How well do first-principles methods describe Na2CrCl4 (P21/c)?

Volume
- calculated, PBE: 23.48 Å³/atom
- calculated, r2SCAN+U: 22.54 Å³/atom
- calculated, r2SCAN+U+rVV10: 21.96 Å³/atom
- calculated, r2SCAN+rVV10: 21.89 Å³/atom
- calculated, r2SCAN: 22.48 Å³/atom
- measured: 22.69 Å³/atom (diffraction)

Néel temperature
- calculated, r2SCAN+U: 5.9 K
- calculated, r2SCAN+U fit to orders, Monte Carlo: 6 K
- measured: 8.5 K (give or take 0.5, from the heat capacity, on a polycrystal)